{"formula": "WRu2Ir", "sg": "Cmcm", "xc": "PBEsol", "volume per atom [Å³ per atom]": 14.0}
{"formula": "RhGa", "sg": "P2₁3, cubic", "xc": "PBEsol", "volume per atom [Å³ per atom]": 13.9, "lab value": "RhGa (Pm-3m): volume = 13.55 Å³/atom (diffraction)"}
{"formula": "Zn4SSeTe2", "sg": "I-42m", "xc": "PBEsol", "volume per atom [Å³ per atom]": 24.2}
{"formula": "InSbO3", "sg": "R-3", "xc": "MACE-MPA-0+D3(BJ) (machine-learned potential)", "volume per atom [Å³ per atom]": 16.9}
{"formula": "ScLaSe3", "sg": "P21/m", "xc": "HSE06", "volume per atom [Å³ per atom]": 27.3}
{"formula": "Rb₂KTa₂NbO₉", "sg": "P3m1, trigonal", "xc": "r2SCAN", "volume per atom [Å³ per atom]": 13.2}
{"formula": "LiScSi₂O₆ pyroxene", "sg": "C2/c, monoclinic", "xc": "PBEsol", "volume per atom [Å³ per atom]": 11.0, "lab value": "volume = 11.01 Å³/atom (diffraction)"}
{"formula": "Mg5CdSe6", "sg": "C2/m", "xc": "MACE-MPA-0 (machine-learned potential)", "volume per atom [Å³ per atom]": 21.4}
{"formula": "BaIrPtS6", "sg": "P312", "xc": "r2SCAN", "volume per atom [Å³ per atom]": 25.3}
{"formula": "HgAl₂SnO₆", "sg": "R3̄, rhombohedral", "xc": "r2SCAN", "volume per atom [Å³ per atom]": 12.6}
{"formula": "K₃H₂F", "sg": "P3̄m1, trigonal", "xc": "SevenNet-0 (machine-learned potential)", "volume per atom [Å³ per atom]": 21.8}
{"formula": "In₂TiZnN", "sg": "P4/mmm, tetragonal", "xc": "PBEsol", "volume per atom [Å³ per atom]": 17.4}